HfMnSi (Pnma, no. 62) was studied in r2SCAN meta-GGA, where its computed band gap equals 0.00 eV. Cd₂P₂O₇ (C2/m, no. 12) was studied in r2SCAN meta-GGA, where its computed band gap equals 3.74 eV. LiBaCuS₂ (I-4m2, no. 119) was studied in HSE06 hybrid DFT, where its computed band gap equals 1.75 eV. Within HSE06 hybrid DFT, BiAl₂I₇ (P2₁/m, no. 11) is found to have a computed band gap of 1.36 eV. Mg₄CdSeS₄ (I-4, no. 82) was studied in HSE06 hybrid DFT, where its computed band gap equals 3.77 eV. In experiments on BaSe (Fm-3m), the band gap is 3.6 eV. Within HSEsol, rock-salt BaSe (Fm-3m) is found to have a computed band gap of 2.67 eV. Li₄Cu₂Ga₁₃ (R3m, no. 160) was studied in r2SCAN meta-GGA, where its computed band gap equals 0.00 eV. Cs₂LaBr₅ (P2₁/m, no. 11) was studied in r²SCAN+rVV10, where its computed band gap equals 4.17 eV. When CsF (Fm-3m) is measured, the band gap is 9.9 eV. rock-salt CsF (Fm-3m, no. 225) was studied in DD-r²SCANH with spin-orbit coupling, where its computed band gap equals 10.15 eV. In experiments on AgAlO2 (R-3m), the optical gap is 3.6 eV (powder, diffuse reflectance). Within HSE06 hybrid DFT, 3R-AgAlO₂ is found to have a computed band gap of 2.83 eV. BaInO2Cl (P-6m2) was studied in r²SCANh, where its computed band gap equals 3.21 eV. RbBiMgPdO6 (P312) was studied in HSE06 hybrid DFT, where its computed band gap equals 3.55 eV.